CuV2F12 (space group P-1), sheet, 1 layer by HSE06+D3(BJ) -> calculated E$_{gap}$ 3.59 eV
InGa3AsSb3 (space group R3m), (11-20) surface, 10.8 Å film by HISS -> calculated E$_{gap}$ 1.27 eV
Fr2RbSb (space group P63/mmc) by HISS -> calculated E$_{gap}$ 0.41 eV
TiVSn (space group #139), (001) surface, 7.1 Å thick by HSE06 -> calculated E$_{gap}$ 0.00 eV
Ga$_6$AsN$_5$ (space group #157) by r2SCAN -> calculated E$_{gap}$ 1.40 eV
MgSnGeO$_3$ (space group #8) by HSE06 -> calculated E$_{gap}$ 2.60 eV
Mo$_4$S$_5$Se$_2$Te (space group #6) by HISS -> calculated E$_{gap}$ 1.56 eV
AlGeTe$_3$ (space group #36), nanosheet, 2-layer by HSE06 -> calculated E$_{gap}$ 0.00 eV
In$_3$Te$_2$ (space group #166), (11$\bar{2}$0) surface, 4.3 Å thick by HSE06 (remark: doubtful) -> calculated E$_{gap}$ 0.30 eV
RhNbO$_4$ (space group #13), (001) surface, 12.8 Å thick by r2SCAN -> calculated E$_{gap}$ 0.55 eV
C40 TaSi$_2$ (space group #181) by HSE06 -> calculated E$_{gap}$ 0.00 eV; vs measured: band gap 0 eV (a metal, no gap)
hcp Ag (space group #194) by PBEsol -> calculated E$_{gap}$ 0.00 eV; vs measured: Ag (Fm-3m): band gap 0 eV (a metal, no gap)
CuZn$_3$Ga (space group #63), (010) surface, 17.2 Å thick by LDA -> calculated E$_{gap}$ 0.00 eV
YSc2InC (space group P4/mmm) by PBEsol -> calculated E$_{gap}$ 0.00 eV
Ti$_2$ZnAl (space group #123) by r2SCAN -> calculated E$_{gap}$ 0.00 eV
LaYIrGa (space group #38), (010) surface, 10.4 Å thick by optB86b-vdW -> calculated E$_{gap}$ 0.00 eV